Calculated properties

| Crystal | Space group | System | Method | Remark | Volume per atom [Å³/atom] | experimental value |
|---|---|---|---|---|---|---|
| Hg₂Zn₂SSe₃ | #160 | - | DFT (PBEsol) | - | 24.7 | - |
| GaFe₇ | #139 | - | DFT (PBEsol) | - | 11.2 | - |
| WCdZnCaO₆ | #146 | - | DFT (PBEsol) | - | 12.5 | - |
| VMgO₂ | #12 | - | DFT (r2SCAN) | - | 9.6 | - |
| ordered In₀.₄Ga₀.₆N | #160 | +1% uniaxial deformation along [112̄0] | DFT (r2SCAN) | - | 13.1 | - |
| CO₂ phase I | - | - | MACE-MPA-0+D3(BJ) (machine-learned potential) | - | 17.3 | volume 14.82 Å³/atom (150 K, diffraction) |
| PuCsCO₅ | #194 | - | DFT (PBEsol) | - | 16.7 | - |
| TaCu3 | P63/mmc | - | vdW-DF-cx | - | 13.1 | - |
| Mo₃S₂Se₄ | #8 | (001) in-plane biaxial strain of +2.25% | rev-vdW-DF2 | - | 20.3 | - |
| C₁₄H₈ClNO₂ | #19 | pressure: 3 GPa | r²SCAN+D3(BJ) | - | 8.9 | C14H8ClNO2 (P212121) at ambient pressure: volume 10.99 Å³/atom (294 K, diffraction) |
| C26H16O2 | P21/c | +1% biaxial strain in the (010) plane | HSE06+D3(BJ) | doubtful: the cell isn't fully relaxed | 9.9 | unstrained C26H16O2 (P21/c): volume 10.26 Å³/atom (296 K, diffraction) |
| ordered Cs₀.₇₅Na₀.₂₅Te | #71 | - | hybrid DFT (HSE06) | - | 49.8 | - |